When ordered KI0.5Br0.5 (space group P4/mmm, No. 123) is calculated with GW (G₀W₀@PBEsol), the computed band gap is 5.15 eV.
When CCr4N7Ti4 (space group Amm2, No. 38) is calculated with BLYP (remark: doubtful), the largest spin moment on one atom is 2.315 μB.
We ran LDA on DyY (space group P-6m2, No. 187) and found that its volume is 28.8 Å³ per atom.
When HfN2Y (space group P4/mmm, No. 123) is calculated with LDA (VWN), the density of states within about 0.2 eV of the Fermi level is 0.208 states/eV per atom and the mean Fermi velocity is 9.314 10⁵ m/s.
When SSn (space group Fm-3m, No. 225) (on the lattice of SnSe) is calculated with MACE-MPA-0 (machine-learned potential), the longitudinal speed of sound in a polycrystal is 3.765 km/s, the transverse speed of sound in a polycrystal is 2.159 km/s and the elastic Debye temperature is 236.2 K. In the lab, unstrained SSn (Pnma) shows a longitudinal speed of sound of 3715 m/s (ultrasonic pulse echo) and a transverse speed of sound of 1701 m/s (ultrasonic pulse echo). In the lab, unstrained SSn (orthorhombic, Pnma) shows a Debye temperature of 270 K (80 K).
When LaNbO3 (space group Pm-3m, No. 221) is calculated with vdW-DF-cx, the volume is 13.4 Å³ per atom.
When α-PtO2 (space group P-3m1) (+2.4% biaxial strain in the (0001) plane) is calculated with PET-MAD-S 1.6+D3(BJ) (machine-learned potential), the energy relative to the unstrained cell is 17.80 meV/atom and the mean in-plane stress, positive in tension is 10.47 GPa.
When CsGeBrI2 (space group P4/mmm) is calculated with PBEsol, the volume is 37.8 Å³ per atom.
When an isolated sheet of CoNiO4 is calculated with r2SCAN, the largest spin moment on one atom is 0.876 μB.
We ran PBEsol on GaInN3Sc (space group Cm, No. 8) and found that its lattice constant a is 12.23 Å, its lattice constant b is 3.392 Å, its lattice constant c is 8.072 Å, its density is 5.536 g/cm³, its mean distance to the nearest neighbour is 2.026 Å and its β of the conventional cell is 103.5 °.
We ran PET-MAD-S 1.6 (machine-learned potential) on NbPtSe4 (space group C2/m) (remark: doubtful: it includes the strain energy of another functional's geometry) and found that its energy of formation is -0.57 eV per atom.
We ran PBEsol on ferroelectric LiO3Ta (-4.5% biaxial strain in the (0001) plane, other dimensions held) and found that its mean distance to the nearest neighbour is 1.901 Å, its shortest distance from Li to its first shell of neighbours is 1.910 Å and its longest distance from Li to its first shell of neighbours is 2.161 Å.
When Ni2Si2Y (space group I4/mmm, No. 139) (+0.75% biaxial strain in the (001) plane) is calculated with MACE-MPA-0 (machine-learned potential), the volume is 15.3 Å³ per atom. Experiment gives unstrained Ni2Si2Y (I4/mmm) a volume of 14.97 Å³/atom (diffraction).
When C2Se2Zn (space group Pc, No. 7) (-1.2% biaxial strain in the (010) plane) is calculated with PBE+SOC, the computed band gap is 0.00 eV.
We ran r2SCAN on cobalt pentlandite (Co9S8) (+0.75% biaxial strain in the (110) plane) and found that its density of states within about 0.4 eV of the Fermi level is 0.422 states/eV per atom, its energy relative to the unstrained cell is 1.090 meV/atom and its mean in-plane stress, positive in tension is 1.886 GPa.
When alpha-quartz-type GaAsO4 (space group P3121) is calculated with PBE (remark: doubtful: it includes the strain energy of another functional's geometry), the energy of formation is -1.33 eV per atom. When it is measured, the formation enthalpy is -240.6 kcal/mol (298 K).